Calculated properties

At the PET-MAD-S 1.6 (machine-learned potential) level, TiHfBN (#160) (biaxially strained by +1% in the (0001) plane) shows a volume of 11.8 Å³/atom.
According to PBE, Ni2CoRuSi8 (#10) (biaxially strained by -4.5% in the (001) plane) has a volume of 13.1 Å³/atom.
According to PBEsol, MnCa3O4 (#123) (remark: not the ground state) has a formation energy of -2.55 eV/atom.
According to MACE-MPA-0 (machine-learned potential), MgFe2O4 (Fd-3m) (remark: not the ground state) has a volume of 11.4 Å³/atom. In experiments on it, the volume is 10.43 Å³/atom (diffraction).
According to PW91, rock-salt hafnium(III) nitride has a density of states within about 0.2 eV of the Fermi level of 0.311 states/eV per atom and a mean Fermi velocity of 10.71 10⁵ m/s.
At the r2SCAN level, strontium cerium oxide (SrCeO3) (#156) (biaxially strained by +1.6% in the (0001) plane) shows an energy relative to the unstrained cell of 5.276 meV/atom and a mean in-plane stress, positive in tension of 3.581 GPa.
At the PBEsol level, Ge5Si2C (P3m1) (+1.5% uniaxial strain along [11-20]) shows a volume of 19.6 Å³/atom.
According to PET-MAD-S 1.6 (machine-learned potential), ordered In0.5Al0.5P (#156) (biaxially strained by +1% in the (11-20) plane) has an energy relative to the unstrained cell of 2.115 meV/atom and a mean in-plane stress, positive in tension of 1.435 GPa.
According to HSE06, an atomically thin sheet of TiSSe (fixed ZrSSe cell) has a theoretical smallest direct gap of 1.181 eV.
At the PBEsol level, Ag2LiSb (#225) shows a volume of 18.3 Å³/atom.
According to MACE-MPA-0 (machine-learned potential), Ru3PbO8 (#12) has a volume of 11.9 Å³/atom.
According to PBEsol, SbNbO4 (#65) has a mean electron effective mass of 0.23 m_e.
At the HSE06@PBE level, aluminium arsenide (AlAs) shows a theoretical smallest direct gap of 2.524 eV. As measured, it has a smallest direct gap of 3.03 eV (zincblende, 300 K, excitonic gap, photoluminescence).
At the PBE level, AlBN2 (#156) (biaxially strained by -1.6% in the (0001) plane) shows a mean electronic relative permittivity of 4.900.
According to r2SCAN, an atomically thin sheet of GaIn4AlTe3Se3 (under an in-plane biaxial strain of -1.5%) has a mean distance to the nearest neighbour of 2.577 Å, a height between the outermost atoms of 5.548 Å, a shortest distance from Ga to its first shell of neighbours of 2.504 Å and a longest distance from Ga to its first shell of neighbours of 2.704 Å.
According to PBE, FeLaGe (#189) (fixed ScFeGe cell) has a density of states within about 0.2 eV of the Fermi level of 1.136 states/eV per atom, a spin polarisation near the Fermi level of -49.08 % and a largest spin moment on one atom of 1.527 μB.
At the TPSS level, Sr3Hf2SnO9 (P4/mmm) shows a volume of 13.9 Å³/atom.
According to PBE, Zn2MgSeTe2 (#156) has an elastic Debye temperature of 217.2 K.
According to PBE0, PbGeTe2 (#160) has a theoretical smallest direct gap of 1.392 eV.
At the r2SCAN level, TiSi3O8 (#65) shows a volume of 8.4 Å³/atom.
According to PET-OMat-S (machine-learned potential), ordered Ga0.5In0.5Sb (#156) has a formation energy of -0.10 eV/atom.
At the PET-MAD-S 1.6 (machine-learned potential) level, Sc5GaN6 (#38) (remark: without LO-TO splitting) shows a highest zone-center phonon frequency of 688 cm-1.
At the PBE level, Ag6TeSe5 (#156) (biaxially strained by -3% in the (0001) plane) shows a lattice constant a of 4.300 Å, a lattice constant c of 19.42 Å, a density of 6.246 g/cm³, a mean distance to the nearest neighbour of 2.556 Å, a shortest distance from Ag to its first shell of neighbours of 2.558 Å and a longest distance from Ag to its first shell of neighbours of 2.761 Å.
At the SevenNet-l3i5 (machine-learned potential) level, Ta4C5 (#87) shows a formation energy of -0.24 eV/atom.